In experiments on BaTiO3 (R3m), the volume is 12.84 Å³/atom (diffraction). According to WC, rhombohedral BaTiO3 in R3m has a volume of 13 Å³/atom.
Measurements on LiF (Fm-3m) find a volume of 8.17 Å³/atom (diffraction). At the SevenNet-0 (machine-learned potential) level, LiF in Fm-3m shows a volume of 9 Å³/atom.
According to r²SCAN, ordered Na0.5Li0.5LaTi2O6 in I4/mmm, no. 139 has a volume of 12 Å³/atom.
At the Stillinger-Weber (force field) level, ordered Cd0.5Hg0.5Se in P3m1, no. 156 shows a volume of 28 Å³/atom.
According to RPBE, Cd3Hg3S3Te2Se in P31m, no. 157 has a volume of 32 Å³/atom.
When Au (Fm-3m) is measured, the volume is 16.96 Å³/atom (diffraction). At the r²SCAN level, 4H-gold shows a volume of 18 Å³/atom.
At the PBE level, In5GaP2As4 in Pm shows a volume of 28 Å³/atom.
According to PBEsol, GeSi3 in R3m has a volume of 21 Å³/atom.
At the PBE level, D03-ordered Fe3Co shows a volume of 12 Å³/atom.
According to PBE, ordered PbSe0.5S0.5 in P4/mmm, no. 123 has a volume of 29 Å³/atom.
Measurements on Sb2SeTe2 (R-3m) find a volume of 30.32 Å³/atom (302 K, diffraction). At the rVV10 level, tetradymite-type Sb2SeTe2 shows a volume of 32 Å³/atom.
Experiment gives VAsO5 (P21/c) a volume of 11.92 Å³/atom (298 K, diffraction). According to MACE-MPA-0+D3(BJ) (machine-learned potential), VAsO5 (vanadyl arsenate) in P-1, no. 2 (remark: doubtful: it relaxed to a cell whose proportions differ from the given one's by over 8%) has a volume of 16 Å³/atom.